When LiAg2Sn (Fm-3m) is measured, the volume is 17.90 Å³/atom (293 K, diffraction). SevenNet-l3i5 (machine-learned potential) predicts that Heusler LiAg2Sn [#225] has a volume per atom of 18.8 A^3/atom.
GFN1-xTB (tight binding) gives monoclinic ordered WS1.75Se0.25 [#6] (-1.6% (001) biaxial strain) a volume per atom of 16.8 A^3/atom.
r2SCAN gives tetragonal KClF4 (potassium tetrafluorochlorate(III)) [#140] a volume per atom of 16.5 A^3/atom.
PBEsol gives trigonal ordered CdS0.5Se0.5 [#156] a volume per atom of 26.3 A^3/atom.
PBE predicts that hexagonal Pd6GeSi2 [#174] (-3% (0001) biaxial strain) has a volume per atom of 14.6 A^3/atom.
PBE+U gives rhombohedral Sr3RuFeO6 [#167] a volume per atom of 13.9 A^3/atom.
PBE gives Fe2Co2PdNi [P4/mmm] a volume per atom of 12.2 A^3/atom.
r2SCAN gives rhombohedral CuAlSSe [#160] (-2.25% (11-20) biaxial strain) a volume per atom of 19.6 A^3/atom.
In the lab, unstrained NaNbO3 (Pbcm) shows a volume of 11.88 Å³/atom (diffraction). MACE-MPA-0+D3(BJ) (machine-learned potential) gives rhombohedral NaNbO3 (sodium metaniobate) [#160] (+0.8% [0001] uniaxial strain) a volume per atom of 12.9 A^3/atom.
PBE predicts that tetragonal Cu2AlGaS4 [#82] has a volume per atom of 19.0 A^3/atom.
As measured, SnO2 (P42/mnm) has a volume of 11.92 Å³/atom (diffraction). PBEsol+D3 gives cassiterite (tin(IV) oxide) a volume per atom of 12.4 A^3/atom.
PET-OMAD-S (machine-learned potential) gives tetragonal Hf2ZrTiO8 [#121] (+0.8% [100] uniaxial strain) a volume per atom of 10.8 A^3/atom.